Computed values

| Compound | Symmetry | System | expt. | Method | Remark | Result |
|---|---|---|---|---|---|---|
| Ti3Ru5RhAl3 | P4mm | +4.5% uniaxial strain along [100] | - | DFT (PBE) | - | density of states within about 0.4 eV of the Fermi level 0.466 states/eV per atom; energy relative to the unstrained cell 23.18 meV/atom; uniaxial stress, positive in tension 11.47 GPa |
| Al3NPAs | P3m1, #156 | +1.2% uniaxial strain parallel to [0001] | - | HSE06 hybrid DFT | - | computed band gap 0.00 eV |
| hcp iron | - | [11-20] axis strained by +3%, remaining dimensions unchanged | - | PET-OMAD-S (machine-learned potential) | - | lowest optical phonon at the zone centre (negative if imaginary) 242.8 cm⁻¹ |
| Nb | Fm-3m | - | Nb (Im-3m): volume 18.56 Å³/atom (diffraction) | DFT (PBEsol) | - | volume 18.1 Å³/atom |
| ordered Ge0.5Si0.5O2 | Cmmm, #65 | ε_biax = -1% in the (100) plane | - | DFT (PBE) | - | volume 8.7 Å³/atom |
| ordered Sn0.125Ge0.625Si0.25 | R3m, #160 | ε_biax = +1.5% in the (0001) plane | - | PET-OMAD-S (machine-learned potential) | - | energy relative to the unstrained cell 4.362 meV/atom; mean in-plane stress, positive in tension 1.951 GPa |
| ordered Mg0.25Zn0.75O | P3m1, #156 | - | - | DFT (PBEsol) | - | volume 11.8 Å³/atom |
| cubic strontium titanate | - | external pressure of 2 GPa | - | DFT (PBEsol) | doubtful | lowest optical phonon at the zone centre (negative if imaginary) 23.74 cm⁻¹ |
| GeTiO2Te | I4mm, #107 | - | - | DFT (PBEsol) | - | volume 15.3 Å³/atom |
| Hf2ZrS5Se | P3m1, #156 | ε_biax = +1.5% in the (0001) plane | - | MACE-MPA-0+D3(BJ) (machine-learned potential) | - | energy relative to the unstrained cell 5.064 meV/atom; mean in-plane stress, positive in tension 2.355 GPa |
| Cr2AlO4 | I41/amd, #141 | - | - | PET-OMat-S (machine-learned potential) | doubtful; without LO-TO splitting | top optical phonon 750 cm-1 |
| Mn3CuV2O9 | P3c1, #158 | - | - | PBE+U | - | lattice constant a 5.201 Å; lattice constant c 14.31 Å |
| GaAlNP | R3m, #160 | - | - | DFT (PBEsol) | without LO-TO splitting | top optical phonon 540 cm-1 |
| ordered Ga0.5Al0.5P | R3m, #160 | - | - | DFT (PBE) | - | volume 21.1 Å³/atom |
| ordered MoS0.5Se1.5 | - | two-dimensional (2D) nanosheet | - | r2SCAN+rVV10 | - | energy of formation -0.76 eV/atom |
| YSc2InN4 | Cccm | - | - | DFT (PBE) | doubtful: it includes the strain energy of another functional's geometry | energy relative to the I-4m2 order -7.593 meV/atom |
| GeC | - | sheet, +0.8% uniaxial strain along a shortest lattice vector | - | DFT (PBEsol) | - | mean distance to the nearest neighbour 1.869 Å; height between the outermost atoms 0.000 Å; shortest distance from Ge to its first shell of neighbours 1.869 Å; longest distance from Ge to its first shell of neighbours 1.874 Å; transverse strain in the plane -0.273 % |
| Tl6ClBr5 | C2/m, #12 | - | - | DFT (PBEsol) | doubtful | mean electron mass 0.19 m_e |
| chalcopyrite magnesium silicon nitride | - | - | MgSiN2 (Pna21): band gap 5.6 eV (X-ray emission and absorption) | DFT-LDA | - | computed band gap 3.37 eV |
| Ti2MoPtSi4 | Pm, #6 | ε_biax = +2% in the (001) plane | - | WC | doubtful: the average over energy may be far from the value at the Fermi level itself, and can even change the other way | density of states within about 0.2 eV of the Fermi level 0.649 states/eV per atom |
| In2Ga2N3As | P3m1, #156 | external pressure of 1 GPa | - | r2SCAN+D3(BJ) | - | change in volume -1.533 % |
| rutile ZnF2 | P42/mnm | +0.8% uniaxial strain along [100] | - | DFT (PBEsol) | - | energy relative to the unstrained cell 0.063 meV/atom; uniaxial stress, positive in tension 0.360 GPa |
| WSiC2 | P63mc, #186 | - | - | PET-OMat-S (machine-learned potential) | - | lowest optical phonon at the zone centre (negative if imaginary) 57.34 cm⁻¹ |
| BaSr2Ru3O9 | P4/mmm | - | - | DFT (PBE) | - | volume 12.7 Å³/atom |
| InGa3Se3S | P3m1, #156 | +2% biaxial strain parallel to (0001), zero out-of-plane strain | - | HSE06@PBE | - | computed smallest direct gap 1.055 eV |
| Ca2NiMoO6 | Fm-3m | - | - | DFT (PBEsol) | - | density 4.821 g/cm³; mean distance to the nearest neighbour 2.066 Å; lattice constant a 7.696 Å; mean distance from the Ca site to its 12 nearest neighbours 2.721 Å |
| W2TiVO8 | Immm | -1.2% biaxial strain in the (001) plane | - | DFT (PBE) | not the ground state; doubtful | energy relative to the unstrained cell 6.196 meV/atom |
| SnGe2S3 | P3m1, #156 | - | - | SevenNet-l3i5 (machine-learned potential) | doubtful: it relaxed to a cell whose proportions differ from the given one's by over 8% | volume 23.5 Å³/atom |
| GeSe (germanium selenide) | - | two-dimensional (2D) nanosheet, uniaxially strained by +2.25% along a shortest lattice vector | - | DFT-LDA | - | ionization energy 4.57 eV |
| K5AgSe3 | P-62m, #189 | ε_biax = -0.75% in the (0001) plane | - | PET-OMat-S (machine-learned potential) | - | energy relative to the unstrained cell 0.676 meV/atom; mean in-plane stress, positive in tension -0.384 GPa |
| Si2CGe | Pmm2, #25 | [100]–[001] shear strain: +2.25% | - | GFN1-xTB (tight binding) | - | density of states within about 0.2 eV of the Fermi level 0.108 states/eV per atom; energy relative to the unstrained cell 1.726 meV/atom; shear stress 1.474 GPa |
| CuBiO3 | R-3c | - | - | DFT (PBEsol) | doubtful | density of states within about 0.2 eV of the Fermi level 0.429 states/eV per atom |